Calculated properties

crystal, space group, case, theory, remark, result, lab value
ZrSeTe, C2/m, -, DFT-LDA, -, density of states within about 0.4 eV of the Fermi level 0.217 states/eV per atom, -
As6 Ba3 Hf1 Zr2, C2/m, on the lattice of Ba3HfZr2P6, hybrid DFT (HSE06), -, density of states within about 0.4 eV of the Fermi level 0.126 states/eV per atom, -
Cd1 Cu2 Pb1 S3 Se1, P1, -, r²SCAN+D3(BJ), doubtful: it includes the strain energy of another functional's geometry, formation energy -0.45 eV per atom, -
C₇H₁₂Cl₆N₆O₆, C2, at 3 GPa, rVV10, -, volume 10.5 Å³ per atom, "C7H12Cl6N6O6 (C2) at ambient pressure: volume 12.30 Å³/atom (295 K, diffraction)"
O8 V2 W1, Cmm2, -0.5% biaxial strain in the (001) plane, MACE-MPA-0 (machine-learned potential), -, volume 13.3 Å³ per atom, -
In1 N4 P1 Zn2, I-4, -, hybrid DFT (HSE06), -, calculated smallest direct gap 3.294 eV, -
Br1 Cl3 O4 Pb4 Sr2, P1, -, r²SCAN+rVV10, -, longest distance from Cl to its first shell of neighbours 2.884 Å, -
Ge1 Nb1 Si1 Ta1 V2, Pm, -, PET-OMat-S (machine-learned potential), -, formation energy -0.52 eV per atom, -